Calculated properties

When Nd2Ir2O7 (space group Fd-3m) is calculated with r2SCANh, the volume is 13 Å³/atom. We ran r2SCAN on RaNiC2 (space group P4/nmm) and found that its volume is 22 Å³/atom. When hexagonal AsC<sub>3</sub>Mo<sub>2</sub>Zr<sub>2</sub> (space group P6<sub>3</sub>/mmc) is calculated with PBEsol, the volume is 13 Å³/atom. When tetragonal MgO<sub>4</sub>Rb<sub>2</sub>Sn (space group I-4) is calculated with HSE06, the volume is 18 Å³/atom. We ran r2SCAN on trigonal Ag<sub>2</sub>Hg<sub>7</sub>Nb<sub>2</sub>Pb<sub>5</sub>S<sub>4</sub> (space group P-3m1) and found that its volume is 24 Å³/atom. When orthorhombic La<sub>2</sub>O<sub>3</sub> (space group Pnma) is calculated with r2SCAN, the volume is 17 Å³/atom. In experiments on La2O3 (Ia-3), the volume is 18.62 Å³/atom (diffraction). We ran r2SCAN+U on cubic Mn<sub>3</sub>O<sub>8</sub>V<sub>2</sub> (space group P4<sub>3</sub>32) and found that its volume is 12 Å³/atom. Measurements on Mn3O8V2 (Cmce) find a volume of 11.99 Å³/atom (diffraction). When cubic Al<sub>3</sub>CoNb<sub>2</sub> (space group P4<sub>3</sub>32) is calculated with r2SCAN, the volume is 15 Å³/atom. We ran r2SCAN+rVV10 on tetragonal La<sub>2</sub>PbSe<sub>4</sub> (space group I-42d) and found that its volume is 27 Å³/atom. When In4Se5 (space group Cmcm) is calculated with r2SCAN+rVV10, the volume is 29 Å³/atom. We ran r2SCAN+rVV10 on monoclinic Hf<sub>3</sub>S<sub>8</sub>Si (space group C2/m) and found that its volume is 23 Å³/atom. When triclinic O<sub>48</sub>Sn<sub>15</sub>TeTi<sub>8</sub> (space group P1) is calculated with HSE06, the volume is 12 Å³/atom. We ran r2SCAN+rVV10 on monoclinic AgCuSe<sub>3</sub>Si (space group Cc) and found that its volume is 22 Å³/atom. When Ag2HgSiO4 (space group Cc) (no spin) is calculated with r2SCAN, the volume is 14 Å³/atom. When cubic In<sub>7</sub>La<sub>6</sub>Pd<sub>16</sub> (space group Fm-3m) is calculated with r2SCAN, the volume is 21 Å³/atom. When orthorhombic AlCu<sub>9</sub> (space group Pbcm) is calculated with r2SCAN, the volume is 12 Å³/atom. We ran r2SCAN on tetragonal Ag<sub>8</sub>Al<sub>4</sub>Y (space group I4/mmm) and found that its volume is 18 Å³/atom. We ran r2SCAN on SrSc8Hf9N18 (space group P-31m) and found that its volume is 12 Å³/atom. When tetragonal CuH<sub>4</sub>Y (space group P4/nbm) is calculated with r2SCAN, the volume is 10 Å³/atom. We ran r2SCAN on IrPd2Al2Bi (space group P4/nmm) and found that its volume is 17 Å³/atom. We ran HSE06 on Ni6Al2O9 (space group R-3) and found that its volume is 9 Å³/atom. When tetragonal HfTeZn (space group P4/nmm) is calculated with PBEsol, the volume is 21 Å³/atom. We ran r2SCAN on orthorhombic Ge<sub>3</sub>O<sub>8</sub>Sn (space group Cmmm) and found that its volume is 10 Å³/atom. When triclinic K<sub>2</sub>S<sub>4</sub>Se (space group P-1) is calculated with HSE06+D3, the volume is 27 Å³/atom.